Formula	Space group	Method	Result	experimental value
Gd2CuO4	I4/mmm, #139	r2SCAN	shear modulus G 68.3 GPa; elastic modulus 179 GPa; ν 0.31; density 8.22 g/cc; hydrostatic bulk modulus 154 GPa; universal elastic anisotropy (AU) 1.8	-
C30H36S4	P-1	r2SCAN+rVV10	volume 9.2 Å³ per atom	volume = 9.75 Å³/atom (293 K, diffraction)